With r²SCAN+rVV10, we obtain for monoclinic C5 Ti6 (space group C2/m) a D_calc of 4.75 g/cm³, an energy relative to competing phases of -22 meV atom⁻¹, an atomization energy per atom of 7.20 eV atom⁻¹ and a density of states at the Fermi energy of 0.27 per eV per atom.
With r²SCAN, we obtain for triclinic Ca2Mg(PO4)2·2H2O (space group P-1) a K0 of 88 GPa.
With HSE, we obtain for rhombohedral Al1 As1 Se1 Zn1 (space group R3m) (carriers: electrons) a smallest HSE06 direct gap between the first and second conduction bands near the band edge (up to 5 eV) of 0.83 eV.
With r²SCAN, we obtain for a (10-12)-oriented trigonal As2 Ca1 Cd2 surface (space group P-3m1) a surface energy γ of 0.7 J/m².
Calculations on tetragonal Ga3 Nb5 (space group I4/mcm) with revTPSS yield a mean atomic volume of 17 Å3/atom. When it is measured, the volume is 16.78 Å³/atom (diffraction).
Calculations on pinchite (Hg5O4Cl2) with r²SCAN yield a ΔHf of -0.5 eV atom⁻¹.
Calculations on hexagonal La2 Ni1 Sb2 (space group P6_3/mmc) with r²SCAN+rVV10 yield a ΔHf of -1.2 eV atom⁻¹.
Calculations on tetragonal Pd5 Sc1 Sn1 (space group P4/mmm) with r²SCAN+rVV10 yield a net magnetic moment μ of 0.0 Bohr magnetons per atom.
With r²SCAN+rVV10, we obtain for trigonal Mo32 S63 Se1 (space group P3m1) a ΔHf of -1.0 eV atom⁻¹.
With HSE, we obtain for rock-salt SrS a calculated band gap of 3.5 eV. As measured, SrS (Fm-3m) has a band gap of 4.32 eV (an indirect gap, at an unstated temperature).
Calculations on a (011)-oriented orthorhombic N2 O1 Ti6 surface (space group Pnnm) with r²SCAN yield a surface energy γ of 2.5 J/m².
Calculations on orthorhombic C3 Nb1 Ti2 (space group Pnma) with GGA-PBEsol yield a shear modulus of 209 GPa and an E-modulus of 505 GPa.
Calculations on a (110)-oriented L21 Ni2MnGa surface with r²SCAN yield a surface energy γ of 1.6 J/m².
Calculations on tetragonal Hg4 Mn1 Se1 Te4 (space group I-4) with GGA-PBEsol yield a site magnetic moment (max.) of 3.98 μ_B, a μ_0M_s of 0.00 T, an absolute DOS spin polarization at EF of 0.00 % and an energy gain of the FM state over the most stable alternative spin configuration of -44 meV per magnetic atom.
With r²SCAN+rVV10, we obtain for the (11-23) surface of (CS2)(S12) (space group R-3m) a surface energy γ of 0.1 J/m².
Calculations on monoclinic ordered CuAlTe1.5S0.5 (space group C2) with derived from HSE06, and from the study of doping limits (r²SCAN+rVV10, against HSE06's band edges) yield an energy span from the hole-doping limit to the electron-doping limit of 1.06 eV.
With r²SCAN+rVV10, we obtain for La4Bi2Te (space group I4/mmm) (remark: the magnetic order is undecided) a site magnetic moment (max.) of 0.15 μ_B, a μ_0M_s of 0.01 T, an absolute DOS spin polarization at EF of 8 % and an energy gain of the FM state over the most stable alternative spin configuration of 1 meV per magnetic atom.
With HSE, we obtain for monoclinic Cl4 Li1 Lu1 (space group P2/c) a calculated Eg (direct) of 6.44 eV and a calculated band gap with SOC of 6.29 eV.
With r²SCAN+rVV10, we obtain for pyrite-type PtSb2 (space group Pa-3) a ΔHf of -0.5 eV atom⁻¹. When PtSb2 (Pa-3) is measured, the formation enthalpy is -161 kJ/mol (at 298 K, by direct synthesis calorimetry).
Calculations on Pd2Ge (space group I4/mmm) with r²SCAN yield a K0 of 153 GPa.
Calculations on a (221)-oriented orthorhombic I4 Li2 Sr1 surface (space group Cmmm) with r²SCAN+rVV10 yield a surface energy γ of 0.2 J/m².
Calculations on rhombohedral Na2 O8 S2 Sn1 (space group R-3m) with r²SCAN yield a D_calc of 3.73 g/cm³, an energy relative to competing phases of 61 meV atom⁻¹ and an atomization energy per atom of 4.33 eV atom⁻¹.
With r²SCAN+rVV10, we obtain for tetragonal Cd7 Rh1 Sb32 Sn16 Zn8 (space group P-4) a mean atomic volume of 32 Å3/atom.
With r²SCAN+rVV10, we obtain for orthorhombic Al4 Ca1 O8 Pb1 (space group Imm2) a ΔHf of -3.0 eV atom⁻¹.
Calculations on B2 NiSi (space group Pm-3m) with r²SCAN yield a mean atomic volume of 11 Å3/atom. Measurements on NiSi (Pnma) find a volume of 12.09 Å³/atom (diffraction).
Calculations on a (010)-oriented orthorhombic B1 N3 Zr4 surface (space group Cmmm) with r²SCAN (remark: on the Zr2BN side of (010), next to B and Zr) yield a ΔE‡_diss from H2(g) (r²SCAN) of 0.214 eV, an Ea(H2* dissociation, r2SCAN) of 0.38 eV, an ETS for H2 dissociation in r2SCAN of 0.21 eV and an EFS(H2 dissociation, adjacent fragments, r²SCAN) of -0.38 eV.
Calculations on a (100)-oriented orthorhombic Ba3 Pt4 Sb4 surface (space group Immm) with r²SCAN+rVV10 yield a surface energy γ of 0.6 J/m².
Calculations on Pr3HoO6 (space group Ia-3) with r²SCAN yield a ΔHf of -3.7 eV atom⁻¹.
With r²SCAN, we obtain for tetragonal Cu2 Pd1 Zn5 (space group I4/mmm) a mean atomic volume of 13 Å3/atom.
Calculations on cubic In1 Sn7 (space group P-43m) with r²SCAN yield a mean atomic volume of 35 Å3/atom.
With r²SCAN+U+rVV10, we obtain for monoclinic Mn1 Na2 O8 S2 (space group C2/c) a net magnetic moment μ of 0.0 Bohr magnetons per atom.
Calculations on the neutral O vacancy (V_O) in tetragonal Ag2 Ba1 O2 (space group I4_1/amd) with r²SCAN with the RPA's correction yield a V_O formation energy (RPA-corrected) of 3.02 eV.